First-principles data

Calculations on ScZrSi4 (Amm2) with DFT-r2SCAN yield a volume of 16.7 Å3/atom.
Calculations on hexagonal CuIn (P6/mmm) with isotropic Eliashberg theory in PBEsol yield a superconducting transition temperature from isotropic Eliashberg theory of 0.0 K.
With DFT-r2SCAN, we obtain for orthorhombic Zn₂VN₃ (Cmc2₁) an electron effective mass m* of 0.86 m_0.
With RPBE, we obtain for CsCl-type CaPd (compare: elements) an Eg (RPBE) of 0.00 eV.
Calculations on monoclinic KBiF₄ (P2₁/m) with DFT-r2SCAN yield a crystal density of 5.91 g/cm³, an energy relative to competing phases of 23 meV/atom and an atomization energy per atom of 3.88 eV per atom.
Calculations on Na2PtAg3 (R-3m) with isotropic Eliashberg theory in PBEsol yield a superconducting transition temperature from isotropic Eliashberg theory of 0.0 K.
Calculations on rhombohedral Cs₂TlH₂ (R-3m) with r²SCAN with spin-orbit coupling yield an E_inv (r2SCAN, negative for inverted bands) of 0.83 eV.
Calculations on monoclinic ordered K₀.₅Na₀.₅AsH₂ (C2) with r²SCAN+rVV10 yield a pressure derivative of the highest zone-centre vibrational frequency of -0.16 cm⁻¹ per GPa, a mode Grüneisen parameter γi for the highest zone-centre optical mode of 0.00, a pressure coefficient of the highest-frequency Raman mode of -0.16 cm⁻¹ per GPa, a lowest Grüneisen coefficient of Brillouin-zone-centre vibrations with frequencies exceeding 50 cm⁻¹ of 0.00, a bulk modulus under hydrostatic pressure of 15 GPa and an ω_max(Γ) without LO-TO splitting of 2076 1/cm.
With DFT-HSE06, we obtain for monoclinic Pb₂(BO₃)F (Cm) an electronic part of the relative permittivity (εel) of 3.31, a min ω_opt(Γ) of 56 1/cm, a frequency of the highest optical mode at the Γ point (LO–TO splitting included) of 1384 1/cm and a mean polar phonon frequency of 89 1/cm.
Calculations on ThBeGe (P63/mmc) with r²SCAN+rVV10 yield a net magnetic moment μ of 0.00 μ_B/atom.
With DFT-r2SCAN, we obtain for orthorhombic rubidium tungstate (Cmcm) a volume of 21.9 Å3/atom. In experiments on Rb2WO4 (C2/m), the volume is 20.38 Å³/atom (diffraction).
With DFT-r2SCAN, we obtain for Cs2BrClF2 (R-3m) a formation energy of -2.01 eV per atom.
With DFT-r2SCAN, we obtain for Ag2BrCl (P4mm) a largest principal effective mass of holes of 2.66 m_0, a VB1–VB2 splitting at the VBM of 0.34 eV, a smallest splitting between the lowest and next conduction bands near the conduction band minimum of 1.75 eV, a closest approach in energy of the top valence band to the next lower band around the VBM of 0.07 eV and a mean in-plane me* (r²SCAN) of 0.25 m_0.
Calculations on Cs2KBiCl6 (Fm-3m) with the Bethe-Salpeter equation (on r²SCAN's bands) yield a total oscillator strength of the first bright excitonic transition of 1.83 per nm³, an energy of the lowest singlet exciton relative to the lowest triplet of 831.8 meV, a lowest bright exciton oscillator strength for optimally polarised light of 1.8 per nm³, a BSE binding energy of the lowest singlet exciton of 1.270 eV and a splitting between the lowest singlet and the lowest bright exciton of 0.000 meV.
Calculations on TaNb2Pd2 (I4/mmm) with DFT-r2SCAN yield a volume of 16.8 Å3/atom.
With an independent-particle absorption spectrum (r²SCAN+rVV10, shifted to HSE06's gap), we obtain for orthorhombic Ca₂BCF₃ (Pcca) a Δn(589 nm) of 0.112, an optical constant n at 589 nm of 1.50 and a computed absorption onset relative to the band gap of 0.07 eV.